Computed values

Formula & Symmetry & Case & Functional & Remark & Result & observed \\
\hline
Al2AsSb & R3m & - & DFT (LDA) & - & atomic volume 25.3 Å^3/atom & - \\
AgP$_{2}$BiS$_{6}$ & - & sheet, constrained to the AgP$_{2}$BiSe$_{6}$ lattice & PET-OMAD-S (machine-learned potential) & without LO-TO splitting & top zone-centre optical mode 548 cm⁻¹ & - \\
orthorhombic Ni$_{5}$Al$_{3}$ & Cmmm & (001) plane strained biaxially by -2% & EAM (force field) & - & elastic strain energy 8.325 meV atom⁻¹; ⟨σ$_{∥}$⟩ (tension positive) -6.068 GPa & - \\
monoclinic ordered Sr$_{0.25}$Ca$_{0.75}$O & C2/m & - & DFT-PBE & - & atomic volume 15.0 Å^3/atom & - \\
hafnium tin telluride HfSnTe₄ & I4̄ & - & PBE0@PBE & - & calculated minimum direct energy gap 1.893 eV & - \\
monoclinic sodium hydroxide & - & - & DFT-PBEsol & - & calculated E$_{g}$ 2.98 eV & - \\
hexagonal Mg$_{2}$SbI & P$\bar{6}$m2 & under 0.5 GPa & DFT-PBEsol & - & atomic volume 27.7 Å^3/atom & - \\
tetragonal GeBiGaSe$_{4}$ & I$\bar{4}$m2 & - & PET-OMat-S (machine-learned potential) & without LO-TO splitting & top zone-centre optical mode 170 cm⁻¹ & - \\
HfTiC2 & P4/mmm & - & DFT-PBE & - & ρ$_{calc}$ 9.060 g/cm^3; average nearest-neighbor distance 2.250 Å; cell parameter a 3.193 Å; lattice parameter c 4.500 Å; mean distance d$_{avg}$ of the 6 nearest atoms from the Ti site 2.255 Å & - \\
tetragonal Hf$_{3}$Zr$_{3}$WN$_{7}$ & I4mm & - & PET-OMAD-S (machine-learned potential) & - & stiffness matrix element C44 82.53 GPa; Poisson's ratio (Voigt–Reuss–Hill average) 0.290; speed of sound (longitudinal, polycrystalline) 6.139 km s⁻¹; aggregate shear-wave velocity V$_{S}$ 3.338 km s⁻¹; Θ$_{D}$ (elastic) 493.5 K & - \\
orthorhombic ordered W$_{0.375}$Mo$_{0.625}$N & Pmm2 & Pmm2 ordering, 44% unlike pairs & DFT-r2SCAN & - & ρ$_{calc}$ 11.83 g/cm^3; average nearest-neighbor distance 2.151 Å; cell parameter a 2.838 Å; cell parameter along the b axis 11.47 Å; lattice parameter c 4.931 Å & - \\
cubic barium chloride & Fm$\bar{3}$m & -1.5% [001] uniaxial strain & PET-MAD-S 1.6 (machine-learned potential) & - & atomic volume 32.7 Å^3/atom & unstrained BaCl2 (Fm-3m): volume = 32.95 Å³/atom (diffraction) \\
hexagonal Cu$_{3}$Sn & P6$_{3}$/mmc & (0001) plane strained biaxially by -3% & DFT (LDA) & doubtful & elastic strain energy 16.30 meV atom⁻¹ & - \\
monoclinic ordered Sn$_{0.125}$Si$_{0.875}$C & Pm & - & DFT-PBEsol & - & harmonic mean of the directional hole effective masses 0.651 m_e & - \\
trigonal In$_{6}$NP$_{3}$Sb$_{2}$ & P3m1 & -1.6% [1$\bar{1}$00] uniaxial strain & DFT-PBE & - & calculated E$_{g}$ 0.00 eV & - \\
B20 manganese monosilicide & - & - & AM05 & doubtful & atomic volume 11.1 Å^3/atom & volume = 11.82 Å³/atom (diffraction) \\
rhombohedral ordered Ga$_{1.5}$Al$_{0.5}$O$_{3}$ & R3 & (0001) plane strained biaxially by +0.8% & DFT-PBEsol & - & harmonic mean of the directional hole effective masses 1.574 m_e; elastic strain energy 1.778 meV atom⁻¹; ⟨σ$_{∥}$⟩ (tension positive) 3.780 GPa & - \\
monoclinic zirconium tetrabromide & P2/c & - & GLLB-SC & doubtful & harmonic mean of the directional hole effective masses 1.290 m_e & - \\
monoclinic Pd$_{3}$IrPt$_{2}$Ge$_{3}$ & Pm & (010) plane strained biaxially by -1.5% & PET-OMat-S (machine-learned potential) & - & atomic volume 15.5 Å^3/atom & - \\
tetragonal tellurium dioxide & P4$_{3}$2$_{1}$2 & - & DFT-PBE & - & E − E(P41212) 0.00 meV atom⁻¹ & - \\
monoclinic ordered Sc$_{0.25}$Ga$_{0.25}$Al$_{0.5}$N & Pm & +1.8% shear deformation between [001] and [010] & DFT-PBE & - & elastic strain energy 0.871 meV atom⁻¹; shearing stress (τ) 1.311 GPa & - \\
cubic mercury selenide & F$\bar{4}$3m & constrained to the HgS lattice & DFT (LDA) & - & stiffness matrix element C44 -0.14 GPa & unstrained HgSe (F-43m): C44 = 22.01 GPa (300 K, 10 MHz ultrasonic pulse-echo) \\
trigonal SnPtS$_{4}$ & P3m1 & - & MACE-MPA-0+D3(BJ) (machine-learned potential) & - & lowest ω$_{opt}$(Γ) (< 0 if imaginary) 23.10 cm⁻¹ & - \\
Sc2YAlO6 & R3 & - & DFT-PBE & - & E$_{f}$ -3.34 eV/atom & - \\
orthorhombic Be$_{3}$ZnO$_{4}$ & Amm2 & uniaxially strained by +2.25% along [010], zero transverse strain & MACE-MPA-0 (machine-learned potential) & - & elastic strain energy 3.424 meV atom⁻¹; axial stress under uniaxial loading (tensile positive) 5.587 GPa & - \\
CdSiCS & P3m1 & -1.5% uniaxial strain along [0001] & DFT-PBE & without LO-TO splitting & top zone-centre optical mode 611 cm⁻¹ & - \\
double perovskite Cs$_{2}$InSbBr$_{6}$ & - & - & rev-vdW-DF2 & - & calculated E$_{g}$ 0.00 eV & - \\
WS3 & P6/mmm & - & DFT-r2SCAN & - & D(E) averaged from about 0.4 eV below to about 0.4 eV above E$_{F}$ 0.484 states/eV per atom & - \\
alpha-PbO2-type SnO2 & Pbcn & - & DFT-PBEsol & - & cell parameter a 4.747 Å; cell parameter along the b axis 5.757 Å; lattice parameter c 5.254 Å; ρ$_{calc}$ 6.971 g/cm^3; average nearest-neighbor distance 2.043 Å & a = 4.714, b = 5.727, c = 5.214 Å (powder, X-ray diffraction, on the paper's own axes); SnO2 (phase not stated): density = 6950 kg/m³ (tetragonal) \\
orthorhombic Sc$_{2}$ZrAs$_{2}$S$_{2}$ & Pmmm & under biaxial strain of +3% in the (010) plane, other dimensions fixed & SevenNet-l3i5 (machine-learned potential) & - & elastic strain energy 22.91 meV atom⁻¹; ⟨σ$_{∥}$⟩ (tension positive) 5.274 GPa & - \\
trigonal Ag$_{2}$AuCl$_{3}$ & P$\bar{3}$m1 & - & DFT-PBE & doubtful: the gap is so narrow that the bands may be crossed or inverted & calculated minimum direct energy gap 0.302 eV & - \\
tetragonal PtMnSb & I$\bar{4}$m2 & - & DFT-PBEsol & not the ground state & D(E) averaged from about 0.4 eV below to about 0.4 eV above E$_{F}$ 0.485 states/eV per atom; maximum local spin moment 3.883 μ_B & PtMnSb (F-43m): ordered moment = 4.02 μB (for Mn, XMCD sum rules) \\